Computed values

Compound & Space group & Case & Functional & Remark & Calculated band gap [eV] & measured \\
\hline
tetragonal In$_2$AsSb & P$\bar{4}$m2 & on the lattice of In2PSb & DFT-r2SCAN & doubtful: so small a gap may close between the k-points & 0.04 & InAs0.50Sb0.50 (alloy, zinc blende, F-43m): band gap 0.11 eV (film, 5 K, magneto-infrared transmission) \\
GaBP2 & P-4m2 & at 10 GPa & DFT-PBEsol & - & 0.00 & - \\
trigonal Al$_3$P$_2$As & P3m1 & - & revPBE+D3(BJ) & - & 1.40 & - \\
BaSrHfTiO6 & Pmmm & +1.5% uniaxial strain along [001] & DFT-HSE06 & - & 3.74 & - \\
monoclinic GaAl$_7$N$_4$P$_4$ & Pm & +3% shear strain between [010] and [001] & DFT-HSE06 & doubtful: the step to a band edge, which was taken from another method's bands, may not hold here & 0.35 & - \\
orthorhombic In$_3$Ag$_2$Au & Fmm2 & - & DFT-PBEsol & - & 0.00 & - \\
tetragonal SnPbBa$_2$H$_8$ & P4mm & - & PBE+D3(BJ) & - & 0.20 & - \\
rhombohedral yttrium monoaluminate & R$\bar{3}$c & at 2 GPa & DFT-PBE & - & 5.13 & - \\